LiNbO3 (P21/c), +3% uniaxial strain along [010]
functional: PET-OMat-S (machine-learned potential)
energy relative to the unstrained structure: 3.696 meV/atom
applied uniaxial stress (σ > 0 for tension): 3.097 GPa

theta-CuGa2 (P4/mmm), -1.5% biaxial strain in the (001) plane
functional: vdW-DF-cx
lowest zone-center optical phonon frequency (negative if imaginary): 68.41 cm^-1

HfFeAl (Amm2)
functional: DFT (PBE)
ΔHf: -0.42 eV per atom

rhombohedral LaAlO3 (lanthanum aluminum oxide) (#167), on the lattice of LaCrO3
functional: DFT (PBE)
computed minimum direct band gap: 4.109 eV
measured: unstrained LaAlO3 (R-3c): band gap 5.6 eV (single crystal, optical measurement)

MgCdCl4, sheet, +4% uniaxial strain in its plane, at right angles to a shortest lattice vector
functional: PET-OMAD-S+D3(BJ) (machine-learned potential)
remark: without LO-TO splitting
highest Γ-point phonon frequency: 326 cm^-1

orthorhombic YSc7N8 (yttrium scandium nitride) (#65)
functional: SevenNet-0 (machine-learned potential)
GH: 103.9 GPa
Young's modulus (Voigt–Reuss–Hill average): 264.8 GPa

cubic RbCuSe (rubidium copper selenide) (#216)
functional: r2SCAN meta-GGA
computed minimum direct band gap: 0.163 eV

monoclinic Ru2Pd2Si3Ge (#6)
functional: PET-OMat-S (machine-learned potential)
ΔHf: -0.52 eV per atom

tetragonal Mg3ZnTe4 (magnesium zinc telluride) (#115)
functional: PET-OMat-S (machine-learned potential)
ΔHf: -0.77 eV per atom

orthorhombic W4GeSi7 (#38)
functional: vdW-DF-cx
remark: doubtful: it includes the strain energy of another functional's geometry
ΔHf: -0.32 eV per atom

trigonal TaTi2C2Si (#156), +4.5% shear strain between [1-100] and [11-20]
functional: r2SCAN meta-GGA
avg. NN distance rNN: 2.209 Å
min. Si–1NN distance: 2.641 Å
largest Si–ligand distance in the first coordination shell: 2.693 Å

LiHNb2O6 (R3), at 1.5 GPa
functional: WC
computed minimum direct band gap: 3.058 eV

orthorhombic Ti3Nb2C2N3 (#44), -1.5% biaxial strain in the (001) plane
functional: DFT (PBEsol)
volume per atom: 9.8 Å³ per atom

β-MoSi2, +2.4% biaxial strain in the (0001) plane
functional: PET-OMAD-S (machine-learned potential)
volume per atom: 13.6 Å³ per atom
measured: unstrained MoSi2 (I4/mmm): volume 13.42 Å³/atom (diffraction)

cubic Ba2OsAlO6 (barium osmium aluminum oxide) (#225)
functional: DFT (PBEsol)
remark: not the ground state
ΔHf: -2.37 eV per atom

rock-salt AgCl (Fm-3m)
functional: DFT (PBEsol)
remark: without LO-TO splitting
highest Γ-point phonon frequency: 118 cm^-1
measured: highest zone-centre phonon 105 cm⁻¹ (290 K, far-infrared reflection)